First-principles data

GW (G0W0 from PBE) predicts that zinc-blende GaP has a calculated minimum direct band gap of 2.760 eV. Experimentally, it has a smallest direct gap of 2.78 eV (zincblende, 300 K). DFT (PBEsol) gives hexagonal LiO (remark: without LO-TO splitting) a maximum zone-center phonon frequency (no LO-TO splitting) of 829 cm^-1. When LiO (P63/mmc) is measured, the highest zone-centre phonon is 790 cm⁻¹ (powder, Raman). DFT (PBEsol) predicts that AuCu3-type Bi3La has a density ρ of 10.56 g cm⁻³, a mean distance to the closest neighbouring atom of 3.492 Å, an a-axis length of 4.938 Å and a mean bond length between the La site and its 12 nearest neighbours of 3.492 Å. Experimentally, Bi3La (Pm-3m) has a = 4.99 Å. WC predicts that B2 PdMg (remark: doubtful: the k-mesh, or the interpolation on it, may be too coarse) has a N(E) within ~0.2 eV of EF of 0.437 states/eV per atom and a ⟨vF⟩ of 8.200 10⁵ m/s. PET-OMAD-S (machine-learned potential) gives L21 GaNi2Zr (remark: without LO-TO splitting) a maximum zone-center phonon frequency (no LO-TO splitting) of 222 cm^-1. DFT (PBEsol) gives fluorite-type LuH2 [Fm-3m] (at p = 8 GPa) an atomic volume of 9.5 Å³/atom. In the lab, LuH2 (Fm-3m) at ambient pressure shows a volume of 10.62 Å³/atom (diffraction). MACE-MPA-0 (machine-learned potential) gives SrGaSnH [P3m1] an atomic volume of 21.9 Å³/atom. In the lab, it shows a volume of 22.59 Å³/atom (diffraction). DFT (PBE) gives ZrTi2B6 [R-3m] an E_form of -1.01 eV atom⁻¹. WC gives LiGaAl [P63/mmc] a N(E) within ~0.2 eV of EF of 0.309 states/eV per atom. DFT (r2SCAN) gives ordered LiI0.5Cl0.5 [P4/mmm] (remark: doubtful) a mean distance to the closest neighbouring atom of 2.775 Å. GFN1-xTB (tight binding) gives cubic BAs [F-43m] (at p = 2.5 GPa) an atomic volume of 12.9 Å³/atom. In experiments on BAs (F-43m) at ambient pressure, the volume is 13.63 Å³/atom (diffraction). SevenNet-l3i5 (machine-learned potential) gives MoRuCo2 [P4/mmm] (on the lattice of TaRuCo2) a lowest zone-centre optic mode frequency (negative when imaginary) of -95.91 cm^-1.